DFT results

In the lab, TiCl2 (P-3m1) shows a formation enthalpy of -515 kJ/mol (CdI2 type). When CdI2-type TiCl2 (P-3m1) is calculated with BLYP (remark: it relaxed far from the starting structure), the ΔE_f is -1.52 eV atom⁻¹.
When KYbW₂O₈ (potassium ytterbium tungstate) (C2/c) is calculated with r2SCAN+rVV10 (remark: the highest polar mode's), the zone-center transverse-optic mode frequency ω_TO is 929 cm⁻¹.
Measurements on Tl2S (R3) find a volume of 28.71 Å³/atom (diffraction). We ran r2SCAN-L on carlinite (thallium(I) sulfide) and found that its V/N is 31.6 A^3/atom.
When Ni3Nb (Pmmn) is measured, a = 4.26, b = 5.116, c = 4.565 Å (diffraction, on the paper's own axes). When δ-Ni₃Nb is calculated with BLYP, the a-axis lattice constant is 4.328 Å, the unit-cell parameter b is 5.188 Å and the lattice parameter c is 4.615 Å.
We ran optB88-vdW on spinel CdYb₂S₄ (remark: in its own antiferromagnetic order) and found that its net magnetization is 0.00 Bohr magnetons per atom.
When BiTeCl (bismuth tellurochloride) (P6₃mc) is calculated with LDA, the V/N is 30.8 A^3/atom.
Experimentally, RbClO3 (R3m) has a = 6.089, c = 8.174 Å (298 K, X-ray powder diffraction). We ran BEEF-vdW on RbClO3 (R3m) and found that its a-axis lattice constant is 6.209 Å and its lattice parameter c is 8.851 Å.
When Cr2AlC MAX phase (P63/mmc) is calculated with revPBE+D3 (remark: in its own antiferromagnetic order), the net magnetization is 0.00 Bohr magnetons per atom.
In experiments on OsAl2 (I4/mmm), a = 3.162, c = 8.302 Å (MoSi2 type). We ran r2SCAN+D4 on OsAl2 (I4/mmm) and found that its a-axis lattice constant is 3.149 Å and its lattice parameter c is 8.287 Å.
As measured, K2WO4 (C2/m) has a formation enthalpy of -1582 kJ/mol (298.15 K, assessed thermochemical value). We ran SCAN on K₂WO₄ (potassium tungstate) (C2/m) and found that its ΔE_f is -2.38 eV atom⁻¹.
We ran PBE0 on inverse spinel nickel ferrite (Imma) and found that its a-axis lattice constant is 5.914 Å, its unit-cell parameter b is 5.892 Å and its lattice parameter c is 8.303 Å.
Measurements on ZnMoO4 (P-1) find a formation enthalpy of -1139.7 kJ/mol. When α-zinc molybdate is calculated with BLYP, the ΔE_f is -1.98 eV atom⁻¹.
As measured, LaCu2 (P6/mmm) has a volume of 20.81 Å³/atom (diffraction). When LaCu2 (P6/mmm) is calculated with vdW-DF3-opt2, the V/N is 20.4 A^3/atom.
We ran GGA-PBEsol on rhombohedral cesium germanium bromide (R3m) and found that its calculated minimum direct band gap is 0.62 eV.
When TaPbSe₂ (P6̄m2) is calculated with r2SCAN+D3, the net magnetization is 0.00 Bohr magnetons per atom.
Measurements on WSi2 (I4/mmm) find a bulk modulus of 222 GPa. When alpha-tungsten disilicide is calculated with r2SCAN+D4, the bulk modulus is 240 GPa.
When Al₂Fe₃Si₃O₁₂ garnet is calculated with PBE0, the calculated minimum direct band gap is 4.70 eV.
When CdGeAs2 (I-42d) is measured, the formation enthalpy is -64.8 kJ/mol. We ran HSE06+D3 on chalcopyrite cadmium germanium arsenide (I4̄2d) and found that its ΔE_f is -0.09 eV atom⁻¹.
Experimentally, BaMoO4 (I41/a) has a volume of 16.67 Å³/atom (298 K, diffraction). When scheelite-type BaMoO4 (I41/a) is calculated with PET-OMATPES (a learned potential that was trained on r2SCAN), at its own relaxed structure and not DFT's, the V/N is 16.7 A^3/atom.
We ran rev-vdW-DF2 on Pb₂O₃ (lead sesquioxide) (P2₁/c) and found that its calculated electronic band gap is 1.08 eV.
In the lab, La3Se4 (I-43d) shows a formation enthalpy of -1340 kJ/mol (298 K). We ran optB86b-vdW on Th3P4-type La₃Se₄ and found that its ΔE_f is -2.09 eV atom⁻¹.
Experiment gives GaAsO4 (P3121) a volume of 13.63 Å³/atom (293 K, diffraction). When α-gallium arsenate is calculated with BLYP, the V/N is 15.3 A^3/atom.
In experiments on NH6AsO4 (I-42d), the formation enthalpy is -1064.1 kJ/mol (single crystal, 298.15 K). When NH6AsO4 (I-42d) is calculated with B3LYP, the ΔE_f is -0.86 eV atom⁻¹.
In the lab, CuS (P63/mmc) shows a = 3.77 Å (hP12). We ran vdW-DF3-opt2 on covellite CuS (P63/mmc) and found that its a-axis lattice constant is 3.782 Å and its lattice parameter c is 16.372 Å.
When MnCoNiLi₃O₆ (C2) is calculated with PBE0 (remark: without LO-TO splitting), the highest-frequency Γ mode without LO–TO splitting is 634 cm⁻¹.
We ran RPBE on SnZrS₃ (Pnma) (remark: it relaxed far from the starting structure) and found that its ΔE_f is -1.10 eV atom⁻¹.
We ran PBE+U on tetragonal strontium molybdate and found that its ion-clamped dielectric constant is 3.57.
Experiment gives GaN (P63mc) a formation enthalpy of -37.7 kcal/mol (N2 equilibrium pressure). We ran LDA on GaN (gallium nitride) and found that its ΔE_f is -0.77 eV atom⁻¹.
We ran r2SCANh on B1 chromium nitride and found that its calculated electronic band gap is 1.24 eV.
As measured, PbTe (Fm-3m) has a highest zone-centre phonon of 31.7 cm⁻¹ (a transverse optical mode, at 300 K). We ran optB86b-vdW on rocksalt lead telluride (Fm3̄m) (remark: without LO-TO splitting) and found that its highest-frequency Γ mode without LO–TO splitting is 41 cm⁻¹.
When NiSO4·H2O (C2/c) is measured, the bulk modulus is 63.4 GPa (single crystal, single-crystal XRD in a diamond-anvil cell to 2.3 GPa). We ran rev-vdW-DF2, Reuss's bound, as under hydrostatic pressure on NiSO4·H2O (C2/c) and found that its bulk modulus is 65 GPa.
When gadolinium orthoferrite (GdFeO₃) is calculated with PBEsol+U (remark: on the crystal relaxed again in that, with a U of 3.5 eV on Fe), the static dielectric constant ε_0 is 29.7.